{"formula": "Ru2CoNiSi8", "sg": "R-3m", "xc": "SevenNet-0 (machine-learned potential)", "G_VRH [GPa]": 4.82, "E_VRH [GPa]": 14.32, "elastic constant C11 [GPa]": 148.3, "elastic constant C12 [GPa]": 141.5, "elastic constant C13 [GPa]": 149.9, "elastic constant C33 [GPa]": 203.4}
{"formula": "Ag", "sg": "Fm-3m", "xc": "EAM (force field)", "G_VRH [GPa]": 29.87, "E_VRH [GPa]": 81.78, "elastic constant C11 [GPa]": 124.8, "elastic constant C12 [GPa]": 93.83, "elastic constant C44 [GPa]": 46.28, "Poisson's ratio (Voigt–Reuss–Hill average)": 0.369, "experimental value": "shear modulus 30.3 GPa (fcc), Young's modulus 83 GPa (fcc), C11 124 GPa (single crystal, 300 K), C12 92 GPa (fcc), C44 46.1 GPa (fcc, 298 K), Poisson's ratio 0.38 (298 K)"}
{"formula": "ScIn2AlO6", "sg": "R3, rhombohedral", "xc": "SevenNet-l3i5 (machine-learned potential)", "G_VRH [GPa]": 73.62, "E_VRH [GPa]": 192.9, "elastic constant C11 [GPa]": 295.6, "elastic constant C12 [GPa]": 143.1, "elastic constant C13 [GPa]": 105.8, "elastic constant C33 [GPa]": 239.0}
{"formula": "hexagonal-diamond Ge", "sg": "P63/mmc, hexagonal", "xc": "PBEsol", "G_VRH [GPa]": 46.31, "E_VRH [GPa]": 112.8, "elastic constant C11 [GPa]": 135.9, "elastic constant C12 [GPa]": 37.99, "elastic constant C13 [GPa]": 25.42, "elastic constant C33 [GPa]": 150.7, "experimental value": "Ge (Fd-3m): shear modulus 54.5 GPa (isotropic aggregate from single-crystal elastic constants), Young's modulus 128 GPa"}
{"formula": "Cd5HgTe6", "sg": "P3m1, trigonal", "xc": "Stillinger-Weber (force field)", "G_VRH [GPa]": 18.94, "E_VRH [GPa]": 49.49, "elastic constant C11 [GPa]": 69.26, "elastic constant C12 [GPa]": 30.87, "elastic constant C13 [GPa]": 27.61, "elastic constant C33 [GPa]": 72.44}
{"formula": "Rb2LiBiCl6", "sg": "P4/mmm", "xc": "PET-OMat-S (machine-learned potential)", "G_VRH [GPa]": 7.76, "E_VRH [GPa]": 20.22, "elastic constant C11 [GPa]": 55.07, "elastic constant C12 [GPa]": 8.83, "elastic constant C13 [GPa]": 8.10, "elastic constant C33 [GPa]": 16.91}
{"formula": "cubic SrTiO3", "xc": "PBEsol", "G_VRH [GPa]": 117.4, "E_VRH [GPa]": 290.6, "elastic constant C11 [GPa]": 348.5, "elastic constant C12 [GPa]": 103.2, "elastic constant C44 [GPa]": 114.0, "experimental value": "shear modulus 116.8 GPa, Young's modulus 267 GPa, C11 311.6 GPa (cubic perovskite, single crystal, 295 K, resonant ultrasound spectroscopy), C12 102 GPa (single crystal), C44 127 GPa (cubic)"}
{"formula": "Y2GeSiO7", "sg": "Cm", "xc": "SevenNet-l3i5 (machine-learned potential)", "G_VRH [GPa]": 50.78, "E_VRH [GPa]": 134.6, "Poisson's ratio (Voigt–Reuss–Hill average)": 0.326, "longitudinal wave velocity of the polycrystalline aggregate [km/s]": 6.825, "transverse elastic wave velocity in the polycrystal [km/s]": 3.470, "Debye characteristic temperature from elastic data [K]": 480.6}
{"formula": "RbMgBi", "sg": "P4/nmm", "case": "on the lattice of KMgBi", "xc": "PET-OMAD-S (machine-learned potential)", "G_VRH [GPa]": 11.99, "E_VRH [GPa]": 31.11, "elastic constant C11 [GPa]": 48.27, "elastic constant C12 [GPa]": 13.89, "elastic constant C13 [GPa]": 16.87, "elastic constant C33 [GPa]": 39.43}
{"formula": "B1 YN", "xc": "PET-OMat-S (machine-learned potential)", "G_VRH [GPa]": 118.7, "E_VRH [GPa]": 283.2, "elastic constant C11 [GPa]": 304.9, "elastic constant C12 [GPa]": 78.02, "elastic constant C44 [GPa]": 122.4, "Poisson's ratio (Voigt–Reuss–Hill average)": 0.193}
{"formula": "ordered AlP0.5As0.5", "sg": "P3m1, trigonal", "xc": "GFN1-xTB (tight binding)", "G_VRH [GPa]": 32.45, "E_VRH [GPa]": 84.09, "elastic constant C11 [GPa]": 120.0, "elastic constant C12 [GPa]": 46.74, "elastic constant C13 [GPa]": 38.81, "elastic constant C33 [GPa]": 128.4}
{"formula": "LaSc2AlN4", "sg": "P2/m, monoclinic", "case": "on the lattice of YSc2AlN4", "xc": "r2SCAN", "G_VRH [GPa]": 112.2, "E_VRH [GPa]": 292.6, "Poisson's ratio (Voigt–Reuss–Hill average)": 0.305, "longitudinal wave velocity of the polycrystalline aggregate [km/s]": 8.463, "transverse elastic wave velocity in the polycrystal [km/s]": 4.485}
{"formula": "CuAu-ordered GaAlAs2", "sg": "P-4m2", "xc": "GFN1-xTB (tight binding)", "G_VRH [GPa]": 29.34, "E_VRH [GPa]": 76.00}
{"formula": "ordered PbS0.5Se0.25Te0.25", "sg": "Cmmm, orthorhombic", "xc": "PET-OMat-S (machine-learned potential)", "G_VRH [GPa]": 22.49, "E_VRH [GPa]": 58.17, "Poisson's ratio (Voigt–Reuss–Hill average)": 0.293, "longitudinal wave velocity of the polycrystalline aggregate [km/s]": 3.180, "transverse elastic wave velocity in the polycrystal [km/s]": 1.720, "Debye characteristic temperature from elastic data [K]": 183.9}
{"formula": "Hf2CrN3", "sg": "C2/c, monoclinic", "xc": "MACE-MPA-0 (machine-learned potential)", "G_VRH [GPa]": 97.10, "E_VRH [GPa]": 252.5, "Poisson's ratio (Voigt–Reuss–Hill average)": 0.300, "longitudinal wave velocity of the polycrystalline aggregate [km/s]": 5.413, "transverse elastic wave velocity in the polycrystal [km/s]": 2.892, "Debye characteristic temperature from elastic data [K]": 435.8}
{"formula": "ordered Hf0.5Zr0.5S2", "sg": "P-3m1, trigonal", "xc": "PET-OMat-S+D3(BJ) (machine-learned potential)", "G_VRH [GPa]": 28.39, "E_VRH [GPa]": 69.36, "elastic constant C11 [GPa]": 131.3, "elastic constant C12 [GPa]": 28.93, "elastic constant C13 [GPa]": 10.43, "elastic constant C33 [GPa]": 53.18}
{"formula": "ordered Cd0.2Hg0.8Se", "sg": "Imm2, orthorhombic", "xc": "PBEsol", "G_VRH [GPa]": 14.48, "E_VRH [GPa]": 39.73, "Poisson's ratio (Voigt–Reuss–Hill average)": 0.372, "longitudinal wave velocity of the polycrystalline aggregate [km/s]": 3.067, "transverse elastic wave velocity in the polycrystal [km/s]": 1.387, "Debye characteristic temperature from elastic data [K]": 151.8}
{"formula": "B2 HfCo", "xc": "PBEsol", "remark": "not the ground state; doubtful", "G_VRH [GPa]": 47.84, "E_VRH [GPa]": 130.9, "elastic constant C12 [GPa]": 138.8, "highest spin moment of any atom [Bohr magnetons]": 0.443, "Poisson's ratio (Voigt–Reuss–Hill average)": 0.368, "longitudinal wave velocity of the polycrystalline aggregate [km/s]": 4.177}
{"formula": "ordered W5Ge0.5Si2.5", "sg": "Fmm2, orthorhombic", "xc": "PET-MAD-S 1.6 (machine-learned potential)", "G_VRH [GPa]": 126.8, "E_VRH [GPa]": 325.3, "Poisson's ratio (Voigt–Reuss–Hill average)": 0.283, "longitudinal wave velocity of the polycrystalline aggregate [km/s]": 5.319, "transverse elastic wave velocity in the polycrystal [km/s]": 2.926, "Debye characteristic temperature from elastic data [K]": 399.3}
{"formula": "rhombohedral LaAlO3", "xc": "SevenNet-l3i5 (machine-learned potential)", "remark": "doubtful: the cell is unstable against strain in DFT", "G_VRH [GPa]": 91.26, "E_VRH [GPa]": 234.6, "elastic constant C11 [GPa]": 314.2, "elastic constant C12 [GPa]": 139.8, "elastic constant C13 [GPa]": 91.93, "elastic constant C33 [GPa]": 365.7, "experimental value": "C11 337 GPa (Brillouin scattering and ultrasound), C12 151 GPa (Brillouin scattering and ultrasound), C13 93 GPa (Brillouin scattering and ultrasound), C33 411 GPa (Brillouin scattering and ultrasound)"}
{"formula": "YF3", "sg": "Pm-3m", "xc": "r2SCAN+SOC", "G_VRH [GPa]": 30.06, "E_VRH [GPa]": 79.93, "elastic constant C11 [GPa]": 209.4, "elastic constant C12 [GPa]": 12.45, "elastic constant C44 [GPa]": 9.58, "Poisson's ratio (Voigt–Reuss–Hill average)": 0.329}
{"formula": "Tl2BiSbTe4", "sg": "C2/m", "xc": "PET-OMat-S (machine-learned potential)", "G_VRH [GPa]": 12.87, "E_VRH [GPa]": 33.36, "Poisson's ratio (Voigt–Reuss–Hill average)": 0.296, "longitudinal wave velocity of the polycrystalline aggregate [km/s]": 2.479, "transverse elastic wave velocity in the polycrystal [km/s]": 1.334, "Debye characteristic temperature from elastic data [K]": 134.4}
{"formula": "CoPdNi", "sg": "P3m1, trigonal", "xc": "EAM (force field)", "G_VRH [GPa]": 55.82, "E_VRH [GPa]": 150.1, "elastic constant C11 [GPa]": 254.7, "elastic constant C12 [GPa]": 122.7, "elastic constant C13 [GPa]": 104.6, "elastic constant C33 [GPa]": 268.8}
{"formula": "HgO", "sg": "P63mc, hexagonal", "xc": "PW91", "G_VRH [GPa]": 7.97, "E_VRH [GPa]": 23.10, "ΔE relative to the ZB phase [meV per atom]": -8.54, "Poisson's ratio (Voigt–Reuss–Hill average)": 0.449, "longitudinal wave velocity of the polycrystalline aggregate [km/s]": 2.961, "transverse elastic wave velocity in the polycrystal [km/s]": 0.905}
{"formula": "TiGe2O6", "sg": "C2, monoclinic", "xc": "SevenNet-l3i5 (machine-learned potential)", "G_VRH [GPa]": 18.02, "E_VRH [GPa]": 42.38}
{"formula": "PtNi3Al4", "sg": "Pm, monoclinic", "xc": "MACE-MPA-0 (machine-learned potential)", "G_VRH [GPa]": 60.67, "E_VRH [GPa]": 161.4}
{"formula": "Fe2Co5Pt3", "sg": "P3m1, trigonal", "xc": "EAM (force field)", "G_VRH [GPa]": 55.24, "E_VRH [GPa]": 151.1, "elastic constant C11 [GPa]": 255.9, "elastic constant C12 [GPa]": 170.7, "elastic constant C13 [GPa]": 139.0, "elastic constant C33 [GPa]": 302.0}
{"formula": "ordered In0.5Al0.5P0.5Sb0.5", "sg": "P3m1, trigonal", "case": "on the lattice of InAlAsSb", "xc": "PBEsol", "G_VRH [GPa]": 28.03, "E_VRH [GPa]": 69.78, "elastic constant C11 [GPa]": 85.88, "elastic constant C12 [GPa]": 29.20, "elastic constant C13 [GPa]": 19.18, "elastic constant C33 [GPa]": 103.7}
{"formula": "Cu2GaBiSe4", "sg": "I-4", "xc": "PET-OMat-S (machine-learned potential)", "G_VRH [GPa]": 9.60, "E_VRH [GPa]": 27.17, "elastic constant C11 [GPa]": 66.33, "elastic constant C12 [GPa]": 47.23, "elastic constant C13 [GPa]": 45.31, "elastic constant C33 [GPa]": 72.32}
{"formula": "PbSi5N8", "sg": "F-43m, cubic", "xc": "PET-OMAD-S (machine-learned potential)", "G_VRH [GPa]": 172.1, "E_VRH [GPa]": 427.2, "elastic constant C11 [GPa]": 410.2, "elastic constant C12 [GPa]": 207.1, "elastic constant C44 [GPa]": 245.1}
{"formula": "Hf4CrN5", "sg": "I4/m", "xc": "SevenNet-l3i5 (machine-learned potential)", "G_VRH [GPa]": 76.16, "E_VRH [GPa]": 207.3, "elastic constant C11 [GPa]": 339.8, "elastic constant C12 [GPa]": 221.7, "elastic constant C13 [GPa]": 165.5, "elastic constant C33 [GPa]": 451.4}
{"formula": "LiZn2", "sg": "P6/mmm, hexagonal", "xc": "PET-OMAD-S (machine-learned potential)", "G_VRH [GPa]": 30.87, "E_VRH [GPa]": 79.14, "elastic constant C11 [GPa]": 136.2, "elastic constant C12 [GPa]": 34.12, "elastic constant C13 [GPa]": 23.02, "elastic constant C33 [GPa]": 114.8}